Simulation summary

Compound & Space group & System & Theory & Result & measured \\
\hline
ordered Hf$_{0.5}$Zr$_{0.5}$O$_{2}$ & Cmmm & uniaxial strain ∥ [001]: +1.6% & PET-OMat-S (machine-learned potential) & elastic strain energy 3.639 meV atom⁻¹; applied uniaxial stress (σ > 0 for tension) 5.536 GPa & - \\
GaAlSb2 & R3m & - & r2SCAN+D4 & stiffness matrix element C33 113.6 GPa; stiffness matrix element C44 29.93 GPa; Poisson's ratio (Hill) 0.250; Vickers hardness (empirical model) 5.102 GPa; longitudinal wave speed c$_{L}$ in a polycrystal 4.548 km s⁻¹; transverse acoustic velocity v$_{T}$ in polycrystalline form 2.626 km s⁻¹ & Al0.5Ga0.5Sb (alloy, F-43m): Knoop hardness = 335 kgf/mm² (polycrystal) \\
Ba2TiVO6 & P4/mmm & +2% uniaxial strain along [001] & DFT (r2SCAN) & mean atomic volume 12.6 A^3/atom & - \\
Ru$_{2}$IrNi$_{2}$Al$_{5}$ & P4mm & +0.75% (001) biaxial strain & DFT-PBE & mean density of states in a window of roughly ±0.2 eV centred on E$_{F}$ 0.444 states/eV per atom & - \\
InF$_{3}$ (indium fluoride) & R$\bar{3}$c & - & rSCAN & m$_{e}$* 0.50 m_0 & - \\
Y$_{3}$Sc$_{2}$InN$_{6}$ & P2/m & - & DFT-PBEsol & formation enthalpy -1.56 eV atom⁻¹ & - \\
KLiTa2O6 & Cmmm & - & DFT-PBE & mean atomic volume 12.7 A^3/atom & - \\
B2 CoGa & Pm-3m & +1% biaxial strain in the (110) plane & DFT-PBE & mean atomic volume 12.1 A^3/atom & unstrained CoGa (Pm-3m): volume = 11.92 Å³/atom (diffraction) \\